GGA-PBEsol run on InNi₂ in Fd-3m, cubic finished: volume = 13.4 Å³/atom [experiment: InNi2 (P63/mmc): volume = 13.56 Å³/atom (diffraction)]
PET-OMAD-S (machine-learned potential) run on alpha-tin monosulfide, external pressure of 4.5 GPa finished: volume = 21.3 Å³/atom [experiment: SnS (Pnma) at ambient pressure: volume = 24.31 Å³/atom (diffraction)]
MS1 run on wurtzite GaAs in P63mc, -0.5% biaxial strain in the (11-20) plane finished: volume = 23.0 Å³/atom [experiment: unstrained GaAs (F-43m): volume = 22.59 Å³/atom (diffraction)]
r2SCAN+SOC run on Mg₂ScZn in P4mm, tetragonal finished: volume = 20.4 Å³/atom
BEEF-vdW run on ordered Cs₀.₅Rb₀.₅AuF₄ in Imm2, orthorhombic finished: volume = 20.6 Å³/atom
PET-OMat-S (machine-learned potential) run on KLiPdCl6 in P312 finished: volume = 27.8 Å³/atom
WC run on Ca2CuO3 in Immm finished: volume = 12.3 Å³/atom [experiment: volume = 12.56 Å³/atom (diffraction)]
r²SCAN run on Ge₃Hf₃N₈ in R-3m, rhombohedral finished: volume = 11.7 Å³/atom
PBEsol0 run on BeCu2GeTe2Se2 in C2 finished: volume = 22.2 Å³/atom
SevenNet-0 (machine-learned potential) run on CoF₆Sn in R-3, rhombohedral finished: volume = 14.6 Å³/atom [experiment: volume = 13.65 Å³/atom (diffraction)]
r²SCAN run on HfTi2Zn3 in P-3m1 finished: volume = 16.1 Å³/atom
r2SCAN+D3(BJ) run on CaMgSi2Ge in Pm finished: volume = 22.7 Å³/atom
r²SCAN run on Co4N in Pm-3m, +3% biaxial strain in the (111) plane finished: volume = 10.5 Å³/atom
GGA-PBEsol run on BeCdO₂ in I-42d, tetragonal, under uniaxial strain of -2% in the [100] direction finished: volume = 10.4 Å³/atom
PET-OMAD-S (machine-learned potential) run on ordered In₀.₂₅Ga₀.₇₅As in Pm, monoclinic finished: volume = 24.1 Å³/atom
PET-OMat-S (machine-learned potential) run on As₄B₃In₃Sb₂ in P3m1, trigonal finished: volume = 22.7 Å³/atom
GGA-PBEsol run on Al₂Mn₅ in C2/m, monoclinic, external pressure of 6 GPa finished: volume = 10.8 Å³/atom
HSEsol run on Fe₂Ga₃Ru in P4/mmm, tetragonal (remark: doubtful: it relaxed to a cell whose proportions differ from the given one's by over 8%) finished: volume = 13.1 Å³/atom
GGA-PBEsol run on Ag₃Zn in P6₃/mmc, hexagonal finished: volume = 16.0 Å³/atom
rVV10 run on ordered Sn₀.₅Ge₀.₅S₂ in P2₁, monoclinic finished: volume = 26.9 Å³/atom
MS-B86bl run on CaCdHN in P6₃mc, hexagonal finished: volume = 15.5 Å³/atom
MACE-MPA-0 (machine-learned potential) run on Rb2AuCuTe2 in P-6m2 finished: volume = 34.0 Å³/atom
PET-OMat-S (machine-learned potential) run on Pd₂V₃ in I4/mmm, tetragonal finished: volume = 14.2 Å³/atom
r²SCAN run on Hf2MoTl in Cmmm finished: volume = 20.2 Å³/atom